First-principles data

[DFT (r2SCAN)] SiO2 [Cm, No. 8]: volume = 18.8 Å^3/atom [experiment: volume = 18.43 Å³/atom (298 K, diffraction)]
[DFT (r2SCAN)] Sc4RhCu3 [Pmmm, No. 47]: volume = 16.9 Å^3/atom
[r²SCANh] La7CrTi8Sb8O48 [P312]: volume = 13.0 Å^3/atom
[r²SCANh] ScO2 [C2/m, No. 12]: volume = 10.5 Å^3/atom